First-principles data

Compound; Symmetry; System; lab value; Method; Remark; Result
In2TeS4; C2/m; biaxial ε_∥ = -0.75%, (001) plane; -; HSE06+D3; -; lowest optical-branch frequency at the BZ center (negative for an imaginary mode) -101.5 1/cm
PbB2SeS3; C2; -; -; DFT-LDA; -; computed E_g 2.02 eV
ordered SnSe0.25Te0.75; Pmmm; -; -; r²SCAN; -; cell volume per atom 31.0 A^3/atom
PtAg2Cu3; P-6m2; -; -; GGA-PBEsol; -; cell volume per atom 13.9 A^3/atom
AuPbCl3; Pm; -; -; mBJ; doubtful; CBM effective mass 1.75 m_0
delta-AuSn; -; -; -; GGA-PBEsol; -; "ρλ perpendicular to the c-axis 10.34 10⁻¹⁶ Ω m²; ρλ product along [001] 11.99 10⁻¹⁶ Ω m²"
Li3Ag3Sb2O8; R3; -; -; GGA-PBEsol; -; ΔH_f -1.09 eV per atom
intermetallic Sc4IrZn3; P4/mmm; -; -; GGA-PBEsol; -; "N(E) within ~0.2 eV of E_F 0.683 states/eV per atom; Voigt–Reuss–Hill shear modulus 49.70 GPa; Hill Young's modulus E_H 128.3 GPa; C11 186.2 GPa; C12 41.10 GPa; C13 82.52 GPa"
fluorite-type cobalt disilicide; -; -; -; optB88-vdW; doubtful; N(E) within ~0.4 eV of E_F 0.325 states/eV per atom
Lu3CuO6 (lutetium copper oxide); P-1; -; -; r²SCAN+D4; -; ΔH_f -3.10 eV per atom
FrFeF6 (francium iron fluoride); R-3m; -; -; PBEsol+SOC; -; "maximum atom-resolved spin moment 2.284 Bohr magnetons; largest magnitude of the atomic orbital moment μ_L 0.007 Bohr magnetons"
ordered Sn0.125Si0.875C; P-4m2; -; -; r²SCAN+rVV10; doubtful; direction-averaged hole mass m_h (harmonic mean) 0.844 m_0
LiCdSb (lithium cadmium antimonide); P63mc; -; -; GGA-PBEsol; -; ΔH_f -0.34 eV per atom
Al2InGaAsSb3; Amm2; -; -; DFT-LDA; -; lowest optical-branch frequency at the BZ center (negative for an imaginary mode) 31.57 1/cm
ordered Sn0.1Ge0.3Si0.6; I-4m2; -2% uniaxial strain parallel to [110]; -; GGA-PBEsol; doubtful: the gap is so narrow that the bands may be crossed or inverted; computed E_g^dir 0.133 eV
B2CSe; I-42d; at 5 GPa; -; r²SCAN; -; "length of lattice vector a 4.285 Å; c 8.377 Å; theoretical density 4.863 g cm⁻³; mean NN distance 1.761 Å; average distance from the Se site to its 4 nearest neighbors 2.075 Å"
CdSnO3; P21/m; -2.25% uniaxial strain along [010], other dimensions held; -; r²SCAN+D3(BJ); -; total (electronic + ionic) dielectric constant 9.0
LiICl2; R-3m; -; -; PET-OMat-S (machine-learned potential); -; ΔH_f -0.95 eV per atom
ordered Mg0.2Cd0.8Se; I-4m2; -; -; r²SCAN; -; ΔH_f -0.89 eV per atom
BaB2HfO6; R-3c; -; BaB2HfO6 (R3c): volume 13.00 Å³/atom (295 K, diffraction); SevenNet-l3i5 (machine-learned potential); -; cell volume per atom 13.4 A^3/atom
LuGa3SiGe3O14; C2/m; -; -; SevenNet-0 (machine-learned potential); -; Debye characteristic temperature from elastic data 474.9 K
intermetallic Ca4Pd4LiZn; C2/m; -; -; PET-OMat-S (machine-learned potential); -; cell volume per atom 22.0 A^3/atom
Na3In2GaO6 (sodium indium gallium oxide); P-31m; -1% uniaxial strain parallel to [0001]; -; r²SCAN; -; cell volume per atom 11.8 A^3/atom
lanthanum hafnate; C2/m; -; -; r²SCAN; -; Γ-point frequency of the computational cell's topmost phonon branch 797.9 1/cm
Rb2Mg2H4ClF; I4/mmm; -; -; HSE; -; "isotropic aggregate V_S 3.049 km s⁻¹; Debye characteristic temperature from elastic data 397.6 K"
intermetallic TaNi2In; Fm-3m; -; -; SOGGA; -; computed E_g 0.00 eV
Ca4GeSe5; I4; -; -; GGA-PBEsol; -; "length of lattice vector a 9.219 Å; c 5.831 Å; theoretical density 4.207 g cm⁻³; mean NN distance 2.836 Å"
FeCoNiZnN; Pmmm; -; -; r²SCAN; -; cell volume per atom 10.6 A^3/atom
InGaAl2N4 (indium gallium aluminum nitride); R-3m; -2% uniaxial strain parallel to [0001]; -; DFT-LDA; -; computed E_g^dir 2.312 eV
intermetallic Pt3Ga; Pm-3m; constrained to the Pt3Sn lattice; -; HISS; -; "N(E) within ~0.2 eV of E_F 0.586 states/eV per atom; mean Fermi velocity ⟨v_F⟩ 3.993 10⁵ m/s"
KBrCl2; R-3m; -; -; HSE; -; CBM effective mass 1.01 m_0
Sr2AuGe (strontium gold germanide); Amm2; -; -; PET-OMAD-S (machine-learned potential); -; "Voigt–Reuss–Hill shear modulus 19.39 GPa; Hill Young's modulus E_H 50.05 GPa; ν (Hill average) 0.291; longitudinal acoustic velocity (polycrystalline average) 3.200 km s⁻¹; isotropic aggregate V_S 1.738 km s⁻¹; Debye characteristic temperature from elastic data 188.4 K"